Simulation summary

r2SCAN+rVV10 predicts that PtPdSe4 (P21/c) (+3% biaxial strain in the (001) plane) has an a-axis length of 5.907 Å, a lattice parameter b of 6.051 Å, a cell parameter along the c axis of 7.595 Å, a ρ of 7.555 g/cm^3, a mean nearest-neighbour distance of 2.440 Å and a minimum first-shell distance around Pd of 2.483 Å.
GGA-PBEsol predicts that SrCu$_{2}$GeS$_{2}$Se$_{2}$ (C2) has a calculated band gap E$_{g}$ of 0.78 eV.
HSE06 gives BaSrRuCdO6 (Cm) (remark: doubtful) a calculated band gap E$_{g}$ of 0.94 eV.
CHGNet 0.3.0 (machine-learned potential) gives arsenopyrite-type IrN$_{2}$ ((010) in-plane biaxial strain of +2.4%) (remark: doubtful) a lowest ω$_{opt}$(Γ) (< 0 if imaginary) of 81.36 cm-1.
HSE06 gives Si6GeC5 (P31m) (+3% shear strain between [1-100] and [0001]) a mean nearest-neighbour distance of 1.929 Å, a minimum first-shell distance around Si of 1.864 Å and a distance from Si to its farthest first-shell neighbor of 1.971 Å.
optB88-vdW gives BaMgSbH (P3m1) a m$_{h}$* (harmonic average over directions) of 0.481 m_0.
r²SCAN predicts that GaSb (R-3m) (under uniaxial strain of +1% in the [0001] direction) has a calculated direct band gap of 0.228 eV. Experimentally, unstrained GaSb (zincblende, F-43m) has a band gap of 0.7 eV (300 K).
r²SCAN gives VS (P-6m2) (constrained to the TiS lattice) an in-plane ρλ product of 12.42 10⁻¹⁶ Ω m² and a product of resistivity and electron mean free path along the c direction of 7.152 10⁻¹⁶ Ω m².
GGA-PBEsol predicts that ordered Ba₀.₅Ca₀.₅O (P6₃/mmc) has a m$_{e}$* of 0.71 m_0.
PET-OMat-S+D3(BJ) (machine-learned potential) gives In$_{2}$Se$_{2}$BrI (Cm) a lowest ω$_{opt}$(Γ) (< 0 if imaginary) of 24.18 cm-1.
SevenNet-l3i5 (machine-learned potential) predicts that ZnWN$_{2}$ (P6$_{3}$/mmc) (remark: without LO-TO splitting) has a highest optical phonon frequency at Γ of 676 cm-1.
MACE-MPA-0 (machine-learned potential) gives MgSn$_{3}$S$_{2}$Se$_{2}$ (R3m) a lowest ω$_{opt}$(Γ) (< 0 if imaginary) of 38.87 cm-1.